Calculated properties

Q: What does r2SCAN give for thallium(I) hexafluoroantimonate (TlSbF₆) (No. 166) (started as R-3m)?
A: The C33 is 40.19 GPa, the C44 is 4.11 GPa, the Poisson's ratio (Hill) is 0.341, the polycrystalline longitudinal sound velocity is 2.506 km s⁻¹, the transverse elastic wave velocity in the polycrystal is 1.231 km s⁻¹ and the Debye temperature derived from elastic moduli is 161.7 K.

In experiments on unstrained Co2Ta (Fd-3m), the volume is 12.59 Å³/atom (diffraction).
Q: What does SevenNet-l3i5 (machine-learned potential) give for Co₂Ta (No. 227) (-4.5% uniaxial strain along [111])?
A: The atomic volume is 12.5 A^3/atom.

Q: What does optB88-vdW give for TiZr3S4Se4 (P3m1) (on the lattice of TiW3S4Se4)?
A: The DOS within ~0.4 eV of E_F is 0.507 states/eV per atom.

Q: What does EAM (force field) give for PdPt₃Fe₄ (No. 12)?
A: The atomic volume is 12.9 A^3/atom.